Calculated properties

The (100) surface of Mn2CuSn intermetallic (Ama2, #40) (4.3 Å slab) was studied in LDA, where its density of states N(E) averaged over approximately EF ± 0.2 eV equals 1.006 states/eV per atom, its spin polarisation in the vicinity of the Fermi level equals -51.64 % and its maximum site-projected spin moment equals 3.869 Bohr magnetons.

A nanosheet of monoclinic InSe (1-layer) was studied in HSE06@PBE, where its calculated minimum direct band gap equals 2.677 eV. Experiment gives bulk InSe (rhombohedral, R3m) a smallest direct gap of 1.35 eV.

Si-I was studied in PBEsol, where its volume equals 20.1 Å3/atom. In experiments on it, the volume is 20.02 Å³/atom (298 K, diffraction).

A nanosheet of ordered TiSnS2Te0.5Se1.5 was studied in PBE, where its calculated Eg equals 0.00 eV.

Within r²SCAN+rVV10, a nanosheet of 1T-CrTe2 (thickness of 4 layers) is found to have a work function φ of 5.49 eV.

Within PBEsol, the (100) surface of Ta3Ga2 intermetallic (P4/mbm, #127) (3.4 Å slab) is found to have a work function φ of 4.50 eV.

TiNbVTaO8 (Pm, #6) was studied in PBEsol, where its density of states N(E) averaged over approximately EF ± 0.4 eV equals 0.411 states/eV per atom, its spin polarisation in the vicinity of the Fermi level equals 46.28 % and its maximum site-projected spin moment equals 1.741 Bohr magnetons.

AlB2P2As (P3m1, #156) was studied in r²SCAN (remark: doubtful: it includes the strain energy of another functional's geometry), where its formation energy from the elements equals -0.14 eV per atom.

A nanosheet of Bi3SbTe6 (Cm, #8) (thickness of 2 layers) was studied in PBE0@PBE, where its calculated minimum direct band gap equals 1.481 eV.

Within PBE0, wurtzite BP (P63mc, #186) is found to have a calculated Eg of 2.46 eV. In experiments on BP (F-43m), the band gap is 2.0 eV (298 K).

Within r²SCAN+rVV10, a neutral missing Na atom in sodium manganese chloride Na6MnCl8 (Fm-3m, #225) (relative to the pure elements, supercell of 30 atoms) is found to have a ΔEf of 4.10 eV.

Within MACE-MPA-0 (machine-learned potential), the (100) surface of cassiterite (SnO2) (4.8 Å slab) is found to have a surface energy per unit area of 1.10 J m-2.

Within PBEsol, the cadmium titanium tin oxide Cd2TiSnO6 (R3, #146) is found to have a formation energy from the elements of -1.92 eV per atom.

Within r²SCAN, Au (Fm-3m, #225) is found to have a density of states N(E) averaged over approximately EF ± 0.2 eV of 0.263 states/eV per atom and a mean Fermi velocity ⟨vF⟩ of 14.47 10⁵ m/s.

ordered Ta0.5Nb0.5Fe2Al (11-20) (R-3m, #166) (6.3 Å slab) was studied in PBEsol (remark: doubtful), where its work function φ equals 4.67 eV.

the indium gallium arsenide InGa2As3 (I-4m2, #119) was studied in PBE, where its volume equals 25.7 Å3/atom.